Q: What does r2SCAN+U give for MnTa3O6 (Immm) (remark: the magnetic order is undecided)?
A: The net magnetic moment μ is 0.0 Bohr magnetons per atom.

Q: What does r2SCANh give for Tl3SbS4 (I-43m)?
A: The heat of formation is -0.4 eV atom⁻¹.

In the lab, AlPO4 (P3121) shows an electronic permittivity of 2.35 (along c, optical value quoted from Weber's handbook).
Q: What does r²SCAN give for berlinite (AlPO4) (P3121)?
A: The ε∞ (r2SCAN) is 2.32.

Q: What does GGA-PBE give for SrOs3Ir3As4 (P-6m2)?
A: The density is 14.27 g/cm^3, the atomisation energy per atom is 5.63 eV atom⁻¹ and the electronic DOS g(EF) is 0.29 per eV per atom.

Task: estimate the GGA-PBE result for Ti3Rh5 (Pbam).
Answer: density 9.33 g/cm^3, energy above the lowest-energy combination of other phases -94 meV/atom, atomisation energy per atom 6.34 eV atom⁻¹ and electronic DOS g(EF) 0.53 per eV per atom

Q: What does r²SCAN give for NaCrTe2 (Fd-3m)?
A: The mean atomic volume is 26 Å³ per atom.

Task: estimate the r²SCAN result for YSiF (Cmcm).
Answer: theoretical band-gap energy 0.0 eV

Q: What does r²SCAN give for Cs5Zr2Br2F11 (I4/mmm)?
A: The heat of formation is -3.4 eV atom⁻¹.

Task: estimate the r²SCAN result for Na3NiH5 (Cmcm).
Answer: net magnetic moment μ 0.0 Bohr magnetons per atom

Task: estimate the r²SCAN result for U2PS (C2/c).
Answer: mean atomic volume 22 Å³ per atom

Q: What does r²SCAN give for ZrFeSi (Pnma)?
A: The bulk modulus B0 is 152 GPa.

Task: estimate the r2SCAN+rVV10 result for Ba3CuGe5 (P-62m).
Answer: mean atomic volume 26 Å³ per atom

Task: estimate the r²SCAN result for Li8GdCu (P4mm).
Answer: density 2.21 g/cm^3, energy above the lowest-energy combination of other phases 32 meV/atom, atomisation energy per atom 2.06 eV atom⁻¹ and electronic DOS g(EF) 0.50 per eV per atom

Q: What does r²SCAN give for Li5Fe4O8 (P1)?
A: The net magnetic moment μ is 0.0 Bohr magnetons per atom.

Q: What does HSE give for Li2NiO3 (C2/m)?
A: The theoretical band-gap energy is 2.9 eV.

As measured, P2O5 (Pnma) has a volume of 11.69 Å³/atom (diffraction).
Task: estimate the GGA-PBE result for P2O5 (I213).
Answer: mean atomic volume 18 Å³ per atom